Calculated properties

Within r2SCAN, Sr3Mg3Zn8 (Immm) is found to have a states at the Fermi level of 0.43 per eV per atom.
Within r2SCAN+U, MgV3O8 (Cm) is found to have a log moment slope with log volume of -0.03 and a hydrostatic bulk modulus of 141 GPa.
Within r2SCAN, ScMgPdIn (F-43m) is found to have a reflectance (450 nm) of 33 %, a reflectance (550 nm) of 37 %, a reflectance (633 nm) of 53 % and a reflectance (650 nm) of 55 %.
Rb4AmO4 (C2/m) was studied in r2SCAN, where its mean Bader charge (Rb) equals 0.78 e, its mean Bader charge (Am) equals 2.23 e and its mean Bader charge (O) equals -1.33 e.
Sc4Ni3Zn (P4/mmm) was studied in r2SCAN, where its mean Bader basin volume (Sc) equals 11.2 Å³, its mean Bader basin volume (Ni) equals 21.4 Å³ and its mean Bader basin volume (Zn) equals 21.2 Å³.
Within r2SCAN + SOC, K2Ti2O5 (C2/m) is found to have a r2SCAN gap with the coupling of 3.80 eV.
SrAu4Zn (C2/m) was studied in r2SCAN, where its unscreened plasma energy of free electrons equals 4.38 eV, its least unscreened plasma energy over polarisations equals 4.13 eV, its plasmonic quality −ε1/ε2 at 633 nm equals 0.97, its sunlight absorbed by an opaque piece equals 29 %, its daylight through a 10 nm film equals 33 % and its width of hyperbolic range equals 0.00 eV.
Within r2SCAN, SrNi4B4 (P4_2/n) is found to have a mean Bader charge (Sr) of 1.37 e, a mean Bader charge (Ni) of -0.03 e and a mean Bader charge (B) of -0.31 e.
Mg5ZnIn6 (Immm) was studied in r2SCAN, where its volume equals 22.2 Å³ per atom.
Within r2SCAN, LaYPt4In2 (P-6m2) is found to have a mean Bader charge (La) of 1.62 e, a mean Bader charge (Y) of 1.83 e, a mean Bader charge (Pt) of -1.17 e and a mean Bader charge (In) of 0.61 e.
Within r2SCAN, CsMgPO4 (P2_1/c) is found to have a volume of 17.1 Å³ per atom. Experiment gives CsMgPO4 (P21/c) a volume of 16.86 Å³/atom (200 K, diffraction).
Mn5Co4Ru (P4/mmm) was studied in r2SCAN, where its unscreened plasma energy of free electrons equals 3.94 eV, its least unscreened plasma energy over polarisations equals 3.47 eV, its lowest plasmon equals 9.46 eV, its sunlight absorbed by an opaque piece equals 41 %, its daylight through a 10 nm film equals 21 % and its width of hyperbolic range equals 0.00 eV.